{"formula": "lithium thiogallate", "sg": "I-42d", "xc": "PET-MAD-S 1.6+D3(BJ) (machine-learned potential)", "formation energy from the elements [eV/atom]": -1.28}
{"formula": "Mo-Co-Ga compound MoCo4Ga3", "sg": "I4/mmm", "xc": "PET-OMat-S (machine-learned potential)", "formation energy from the elements [eV/atom]": -0.17}
{"formula": "Fe2NiZnC", "sg": "P4/mmm", "xc": "PET-OMat-S (machine-learned potential)", "formation energy from the elements [eV/atom]": -0.03}
{"formula": "BaSrAg2Sb2", "sg": "P-3m1", "xc": "DFT-PBEsol", "formation energy from the elements [eV/atom]": -0.78}
{"formula": "magnesium silver fluoride (MgAg2F12)", "sg": "P-4m2", "xc": "r2SCAN+D3(BJ)", "remark": "doubtful", "formation energy from the elements [eV/atom]": -1.27}
{"formula": "HgGe2SnS4", "sg": "Cmmm", "xc": "PET-OMat-S (machine-learned potential)", "formation energy from the elements [eV/atom]": -0.17}
{"formula": "AlNi6Ga", "sg": "P4/mmm", "xc": "DFT (LDA)", "remark": "doubtful: it includes the strain energy of another functional's geometry", "formation energy from the elements [eV/atom]": -0.39}
{"formula": "CaInAsSe", "sg": "R3m", "xc": "DFT (LDA)", "remark": "doubtful: it includes the strain energy of another functional's geometry", "formation energy from the elements [eV/atom]": -0.86}
{"formula": "tetragonal magnesium orthotitanate", "xc": "DFT-HSE06", "formation energy from the elements [eV/atom]": -3.07, "experimental value": "Mg2TiO4 (alloy, Fd-3m): formation enthalpy = -2163 kJ/mol (298 K, quoted from thermochemical tables)"}
{"formula": "lithium actinium antimonide (Li3AcSb2)", "sg": "P-3m1", "xc": "DFT-HSE06", "remark": "doubtful: it includes the strain energy of another functional's geometry", "formation energy from the elements [eV/atom]": -1.01}
{"formula": "Nb4SiC3", "sg": "P6_3/mmc", "xc": "DFT-r2SCAN", "formation energy from the elements [eV/atom]": -0.66}
{"formula": "ZnAsP", "sg": "R3m", "xc": "DFT-HSE06", "remark": "doubtful: it includes the strain energy of another functional's geometry", "formation energy from the elements [eV/atom]": 0.22}